Computed values

Calculations on the neutral v_{Mo} defect (14-fold site) in Ti2TaMo6 (space group C2/m) (cell size N_atoms = 27) with r²SCAN yield a DOS within ~0.4 eV of EF of 0.922 states/eV per atom.
Calculations on the (010) surface of SrAuIn (space group Pnma) (4.7 Å film) with r²SCAN yield an electron work function of 2.93 eV.
With LDA, we obtain for Ir2Cu3Al5 (space group C2/m) a DOS within ~0.4 eV of EF of 0.305 states/eV per atom.
With r²SCAN, we obtain for the (100) surface of Nb2Rh (space group I4/mcm) (12.4 Å film) a DOS within ~0.2 eV of EF of 1.050 states/eV per atom.
With r²SCAN+rVV10, we obtain for a two-dimensional crystal of Ga2TeSe (space group C2/m) (3-layer) a theoretical band gap of 1.17 eV. In the lab, GaTe0.5Se0.5 (alloy, monoclinic, C2/m) shows a band gap of 1.8 eV (nanostructure, photoluminescence).
Calculations on Zr substituting for Ti in TiNbCo5Al (space group P4/mmm) (1 in 4) with r²SCAN yield a unit cell dimension a of 3.830 Å, a lattice parameter c of 6.620 Å, a mean dopant-site bond length (CN = 12) of 2.609 Å and an atomic volume change ΔΩ/Ω0 of 1.636 %.
With r²SCAN, we obtain for a neutral Ta vacancy (site 3 of 3) in Hf2Ta3Mo3C8 (space group P1) (32-atom cell) a mean outward relaxation of the nearest neighbours around the defect of 0.035 Å.
With SG4, we obtain for Mo4Al4B15C (space group Cm) a DOS within ~0.4 eV of EF of 0.289 states/eV per atom.
With LC-ωPBE, we obtain for In7GaAsSb7 (space group Cm) a theoretical largest spacing between adjacent energy levels near the Fermi level of 3.874 eV and a theoretical ε(lowest unoccupied) − ε(highest occupied) of 3.874 eV.
With GGA-PBEsol, we obtain for the Pt_{Ni} defect (site 2 of 3) in Ni8In2Bi (space group P4/mmm) (substituted fraction x = 1/32) an energy of substitution of -0.35 eV.
Calculations on Ga2Si2O7 (space group C2/m) with r²SCAN+D4 yield a volume of 10.3 Å³/atom.
With HSE12s, we obtain for a (10-10) slab of Y3PtPd2In3 (space group P-62m) (film 6.6 angstroms in thickness) an electron work function of 3.09 eV.
Calculations on the (11-20) surface of MgCd2HgTe4 (space group R3m) (6.9 Å film) with WC (remark: doubtful: it includes the strain energy of another functional's geometry) yield a surface energy γ of 0.32 J/m^2.
Calculations on the neutral v_{Cs} defect in Cs2ZrO3 (space group Cmcm) (cell size N_atoms = 36) with GGA-PBEsol yield a theoretical largest spacing between adjacent energy levels near the Fermi level of 4.050 eV and a theoretical ε(lowest unoccupied) − ε(highest occupied) of 0.000 eV.
Calculations on the neutral v_{Co} defect (site 3 of 3) in Co3Pt (space group I4/mmm) (cell size N_atoms = 32) with GGA-PBEsol (remark: doubtful: it relaxed to a cell whose proportions differ from the given one's by over 8%) yield a DOS within ~0.4 eV of EF of 1.172 states/eV per atom, a spin polarisation in the vicinity of the Fermi level of -58.71 %, a net spin magnetic moment per cell of 42.95 μ_B and a maximum atom-resolved spin moment of 1.886 μ_B.
Calculations on LuLi5 (space group C2/m) with AM05 yield a DOS within ~0.4 eV of EF of 0.665 states/eV per atom.
Calculations on Sc5GeSeS4 (space group C2/m) with GGA-PBEsol yield a bulk modulus of 81 GPa.
With r²SCAN-L, we obtain for AgAlTe2 (space group P2_1/c) (remark: doubtful: it includes the strain energy of another functional's geometry) a heat of formation of -0.38 eV/atom.
With HSE, we obtain for Pb substituting for Au in SrAuP (space group P63/mmc) (1 in 8) a theoretical ε(lowest unoccupied) − ε(highest occupied) of 0.000 eV.
Calculations on a (311) slab of L12 TaCo3 (film 4.3 angstroms in thickness) with optB88-vdW (remark: doubtful: it includes the strain energy of another functional's geometry) yield a surface energy γ of 3.16 J/m^2.
Calculations on LaCu2InO4 (space group P-3m1) with BLYP+D3 yield a directional harmonic mean hole mass ⟨1/mh*⟩⁻¹ of 1.899 m0.
Calculations on LaCoPoO6 (space group P312) with GGA-PBEsol (remark: without LO-TO splitting) yield a top zone-centre optical mode of 640 cm^-1.
With r²SCAN+SOC, we obtain for the (110) surface of Sc5SnBi4 (space group I4/m) (19.8 Å film) a theoretical band gap of 0.00 eV.
Calculations on the Fe_{Ru} defect (next to 7 Ru and 6 Si) in Ru5Si3 (space group Pbam) (substituted fraction x = 1/20) with GGA-PBEsol yield an energy of substitution of 0.25 eV.
Calculations on a neutral Pt vacancy (12-fold site) in Pt5AlSi (space group P4/mmm) (28-atom cell, from the pure elements) with TM (remark: doubtful: it includes the strain energy of another functional's geometry) yield a defect formation enthalpy ΔHf of 1.67 eV.
With vdW-DF3-opt1, we obtain for the neutral v_{Ge} defect (next to 1 C) in Ge3SiC (space group C2/m) (supercell size: 30 atoms, reference: pure elements) (remark: doubtful: it includes the strain energy of another functional's geometry) a defect formation enthalpy ΔHf of 1.29 eV.
With PBE0-1/3, we obtain for InGaZnO4 (space group R3m) a theoretical largest spacing between adjacent energy levels near the Fermi level of 4.679 eV and a theoretical ε(lowest unoccupied) − ε(highest occupied) of 4.679 eV. Experimentally, InGaZnO4 (phase not stated) has a band gap of 3.4 eV.
Calculations on a two-dimensional crystal of In2Si2TeS5 with HSEsol (remark: doubtful) yield an ionization potential (IP) of 6.70 eV.
Calculations on Mg4Ga2N (space group I4_1/amd) with HSE yield a DOS within ~0.4 eV of EF of 0.132 states/eV per atom.
Calculations on stannite Cu2HgGeS4 (space group I-42m) with vdW-DF-C09 yield a theoretical largest spacing between adjacent energy levels near the Fermi level of 0.237 eV and a theoretical ε(lowest unoccupied) − ε(highest occupied) of 0.237 eV. As measured, Cu2HgGeS4 (high-temperature orthorhombic, Pmn21) has a band gap of 1.6 eV.
With SG4, we obtain for the (100) surface of Rb4GaI5 (space group I4) (22.5 Å film) an ionization potential (IP) of 4.87 eV.
With mBJ, we obtain for Cs2BaCd2S4 (space group C2/m) a theoretical band gap of 3.24 eV.